1. LaAgO3 in Ama2: PBEsol mass density 6.682 g/cc, mean nearest-neighbor separation 2.067 Å, a 5.660 Å, b-axis lattice constant 13.02 Å, c lattice constant 3.977 Å, avg. NN distance at the Ag site (4 neighbors) 1.985 Å
2. BaRh2P2 in I4/mmm: r2SCAN mass density 6.787 g/cc, mean nearest-neighbor separation 2.553 Å, a 3.939 Å, c lattice constant 12.78 Å, avg. NN distance at the P site (4 neighbors) 2.345 Å; vs experiment: a = 3.939, c = 12.576 Å (ThCr2Si2-type tetragonal, ceramic, 300 K, powder XRD)
3. Ag8Cd in I4/mmm: r2SCAN mass density 10.23 g/cc, mean nearest-neighbor separation 2.901 Å, a 8.766 Å, c lattice constant 4.119 Å, avg. NN distance at the Cd site (12 neighbors) 2.930 Å
4. Mg5Y in P4/mmm: r2SCAN mass density 2.427 g/cc, mean nearest-neighbor separation 3.105 Å, a 3.521 Å, c lattice constant 11.61 Å, shortest Mg nearest-neighbor distance 3.053 Å
5. CaGa in Pnma: r2SCAN mass density 3.468 g/cc, mean nearest-neighbor separation 2.860 Å, a 8.115 Å, b-axis lattice constant 4.305 Å, c lattice constant 6.021 Å, avg. NN distance at the Ga site (2 neighbors) 2.592 Å
6. URh2Sn2 in I4/mmm: PBEsol (remark: not the ground state) mass density 11.15 g/cc, mean nearest-neighbor separation 2.713 Å, a 4.230 Å, c lattice constant 11.34 Å, avg. NN distance at the Sn site (5 neighbors) 2.606 Å
7. In6PN2Sb3 in Cm: r2SCAN mass density 5.821 g/cc, mean nearest-neighbor separation 2.434 Å, a 22.27 Å, b-axis lattice constant 4.154 Å, c lattice constant 7.258 Å, conventional unit cell angle β 108.9 °
8. Li2ReS3 in R-3c: PBEsol mass density 5.720 g/cc, mean nearest-neighbor separation 2.411 Å, a 5.998 Å, c lattice constant 16.56 Å, avg. NN distance at the S site (6 neighbors) 2.432 Å
9. La6Pt2Au in P-31m: PBEsol mass density 7.830 g/cc, mean nearest-neighbor separation 2.912 Å, a 7.092 Å, c lattice constant 6.917 Å, avg. NN distance at the La site (3 neighbors) 2.942 Å
10. Fe3Al2Sn in P-3m1: PBEsol mass density 7.520 g/cc, mean nearest-neighbor separation 2.471 Å, a 4.129 Å, c lattice constant 5.087 Å, avg. NN distance at the Sn site (8 neighbors) 2.541 Å
11. Li2TeCl6 in P-31c: r2SCAN+D3(BJ) mass density 2.872 g/cc, mean nearest-neighbor separation 2.547 Å, a 6.361 Å
12. CrRh2Pb in I4/mmm: PBEsol mass density 12.54 g/cc, mean nearest-neighbor separation 2.753 Å, a 4.084 Å, c lattice constant 7.384 Å, avg. NN distance at the Pb site (12 neighbors) 2.798 Å